Calculated properties

Calculations on zinc-blende InP with PBE0 yield a formation energy of -0.36 eV per atom. Experiment gives it a formation enthalpy of -75 kJ/mol (298 K, thermochemical tables).
With BEEF-vdW, with its ensemble's spread, we obtain for C15 Laves phase CeIr2 a formation energy of -0.79 eV per atom.
Calculations on orthorhombic Na2W2O7 (sodium tungsten oxide) in Cmce, orthorhombic with r2SCAN+D3 yield a formation energy of -2.34 eV per atom. In experiments on it, the formation enthalpy is -2401 kJ/mol.
Calculations on claudetite I (As2O3) with PBE+D3 yield a formation energy of -1.19 eV per atom. Experiment gives As2O3 (P21/c) a formation enthalpy of -654.8 kJ/mol (monoclinic (claudetite), 298 K).
Calculations on phenacite-type Li2WO4 with LDA yield a formation energy of -2.48 eV per atom. Measurements on Li2WO4 (R-3) find a formation enthalpy of -1604 kJ/mol (trigonal).
Calculations on cubic Nb-Rh compound NbRh3 in Pm-3m, cubic with revTPSS yield a formation energy of -0.54 eV per atom.
Calculations on hexagonal Y-Pb compound Y5Pb3 in P63/mcm, hexagonal with B3LYP yield a formation energy of -0.73 eV per atom. Experimentally, it has a formation enthalpy of -519 kJ/mol (give or take 0.037, by direct synthesis calorimetry).
Calculations on monoclinic K2CuGa3Se6 (potassium copper gallium selenide) in C2/c, monoclinic with HSEsol yield a formation energy of -0.95 eV per atom.
With rev-vdW-DF2, we obtain for D022 TiAl3 a formation energy of -0.40 eV per atom. In experiments on it, the formation enthalpy is -34 kcal/mol, or -0.369 eV/atom.
With r2SCAN, we obtain for triclinic Cs2In2(Te4O10)(TeO3)2 in P-1, triclinic a formation energy of -1.41 eV per atom.
Calculations on FeCr2O4 in Fd-3m with r2SCAN yield a formation energy of -2.16 eV per atom. Experimentally, it has a formation enthalpy of -1446 kJ/mol (298 K).
With BEEF-vdW, we obtain for monoclinic KClO3 in P21/m a formation energy of -0.75 eV per atom. Measurements on it find a formation enthalpy of -95.1 kcal/mol (single crystal, 298 K).
With MS2, we obtain for AlBr3 in P21/c (remark: it relaxed far from the starting structure) a formation energy of -1.16 eV per atom. As measured, AlBr3 (P21/c) has a formation enthalpy of -516 kJ/mol, or -1.34 eV/atom (298 K).
Calculations on β-SeCl4 with MACE-MPA-0 (a learned potential that was trained on PBE), at its own relaxed structure and not DFT's yield a formation energy of -0.35 eV per atom. In experiments on SeCl4 (C2/c), the formation enthalpy is -188.7 kJ/mol (monoclinic, 298 K).
Calculations on L12 TaRh3 in Pm-3m with r2SCAN+rVV10, corrected for spin-orbit coupling yield a formation energy of -0.65 eV per atom.
Calculations on monoclinic Pb3Bi(PO4)3 in Cc, monoclinic with vdW-DF3-opt2 yield a formation energy of -2.03 eV per atom.
With PBEsol, we obtain for rhombohedral K3B6O10Cl in R3m, rhombohedral a formation energy of -2.44 eV per atom.
With PBEsol, we obtain for Sm2Mn3Sb4S12 in C2/m a formation energy of -0.78 eV per atom.
With r2SCAN-L, we obtain for Na5Al3F14 in P4/mnc a formation energy of -3.36 eV per atom. Experimentally, it has a formation enthalpy of -7581.4 kJ/mol (chiolite, single crystal, 298.15 K, solid-electrolyte emf).
Calculations on Sr2CuO2Br2 in I4/mmm with PBE0 yield a formation energy of -2.09 eV per atom.
With revTPSS, we obtain for β-K3AlF6 in I4/m, tetragonal a formation energy of -3.14 eV per atom. In experiments on K3AlF6 (I41/a), the formation enthalpy is -795 kcal/mol, or -3.45 eV/atom (298 K).
Calculations on cubic Laves phase HfCo2 with PBE0 yield a formation energy of -0.18 eV per atom. When it is measured, the formation enthalpy is -118.2 kJ/mol (298 K, direct synthesis calorimetry).
Calculations on wüstite (FeO) with r2SCAN yield a formation energy of -1.26 eV per atom. In experiments on it, the formation enthalpy is -272 kJ/mol (wüstite, 298.15 K, actual composition about Fe0.95O).
Calculations on monoclinic CsSbS2 in P21/c, monoclinic with LDA yield a formation energy of -0.78 eV per atom.